First-principles data

r²SCAN run on MAX-phase Nb2GeC(20-21) surface finished: γ_surf = 2.06 J/m²
r²SCAN run on Cd2SiO4 in Fddd finished: G-modulus = 45 GPa, modulus of elasticity = 122 GPa
r²SCAN run on Au in Im-3m finished: net magnetization = 0.00 μB/atom
r²SCAN run on ordered Hf0.25Zr0.75C in Pm-3m, dilute P impurity finished: solution energy of P = -1.23 eV, enthalpy of dissolution per P atom at saturation = 1.17 eV, misfit volume of P = 10.7 Å³
r²SCAN run on TaBeGa in Imma finished: average volume per atom = 13.2 Å³ per atom
r2SCAN+rVV10 run on K2Cd6Sn3 in P-62m finished: G-modulus = 15 GPa, modulus of elasticity = 39 GPa
r²SCAN run on ScSbO4(010) surface in C2/c finished: γ_surf = 0.79 J/m²
r2SCAN+rVV10 run on ScOI in C2/m finished: theoretical density = 4.66 g/cm3, energy above the convex hull of competing phases = -23 meV atom⁻¹, E_coh = 5.66 eV per atom
r²SCAN run on TiV2N in I4/mmm finished: incompressibility = 230 GPa
r2SCAN+U ΔSCF, scaled to measurement run on Ca3Al2O6 in I4/mmm, site: Ca1 finished: predicted lowest Ce³⁺ 4f → 5d excitation energy = 1.75 eV
r²SCAN run on TiVO3(11-20) surface in R3c (remark: on (11−20), C next to V, O to Ti and V) finished: r2SCAN dissociative adsorption energy of CO2 (adjacent fragments) = -2.01 eV
r²SCAN run on BaPd3Al2 in P6/mmm finished: enthalpy of formation = -0.80 eV per atom
r²SCAN run on CaSiN in P-3m1 finished: enthalpy of formation = -0.93 eV per atom
r²SCAN run on In8W(PF6)7F6(11-1) surface in P-1 finished: γ_surf = 0.09 J/m²
r2SCAN+rVV10 run on Ti2RuIr(110) surface in Fm-3m finished: γ_surf = 2.34 J/m²
derived from HSE06, and from the study of a defect (r2SCAN+rVV10, against HSE06's band edges, with one trapped carrier's self-interaction removed) run on Ba3Ge2Se7 in P21/c, substitutional potassium impurity at the barium site finished: ΔE between dopant acceptor level EA and nearest band edge = 0.50 eV
r2SCAN+rVV10 run on YScS2 in R-3m finished: calculated E_gap = 0.00 eV
r²SCAN run on YSn3 in Cmcm finished: incompressibility = 62 GPa
r²SCAN run on BiSc(BO3)2 in R-3 finished: incompressibility = 151 GPa
r²SCAN run on Lu12OsTa3O28 in C2 finished: maximum on-site magnetic moment = 1.36 μ_B, net magnetization = 0.00 T, magnetic energy difference ΔE = E_other − EFM (lowest-energy other order) = -3 meV per magnetic atom
r²SCAN run on La5Ni2Al3 in Cmcm finished: net magnetization = 0.00 μB/atom
RPBE run on Pd4S in P-421c (remark: +3.44 eV and +3.67 eV on other faces) finished: ΔE_ads(OOH) at the RPBE level = 3.81 eV
r2SCAN+rVV10 run on scheelite-type YAsO4(001) surface in I41/a finished: ionization potential = 7.70 eV
r2SCAN+rVV10 run on SmIrIn2 in Cmcm (remark: 4f moments left out) finished: net magnetization = 0.00 μB/atom
r²SCAN run on Zn2SnSe4 in I-42m finished: G-modulus = 22 GPa, modulus of elasticity = 55 GPa
r2SCAN+rVV10 run on ScNbRu2(110) surface in Fm-3m finished: E_vac − EF = 4.31 eV
r²SCAN run on CsCl-type EuCd(110) surface finished: r2SCAN-calculated energy of nondissociative adsorption of CH4 = -0.14 eV
r²SCAN run on Ni2Pt3 in I4/mmm, (001) surface finished: E_vac − EF = 5.53 eV
rev-vdW-DF2 run on tetradymite-type Sb2Te2Se finished: average volume per atom = 33.6 Å³ per atom [lab value: volume = 30.32 Å³/atom (302 K, diffraction)]
r2SCAN+rVV10 run on CsTmZnTe3 in Cmcm finished: theoretical density = 5.95 g/cm3, energy above the convex hull of competing phases = -26 meV atom⁻¹ [lab value: density = 5.955 g/cm³ (orthorhombic, 153 K, calculated from X-ray cell)]
r²SCAN run on Nb4SiC3 MAX phase(10-10) surface finished: E_vac − EF = 3.79 eV
HSE06+D3 run on MgZnTeSe in R3m finished: net magnetization = 0.00 μB/atom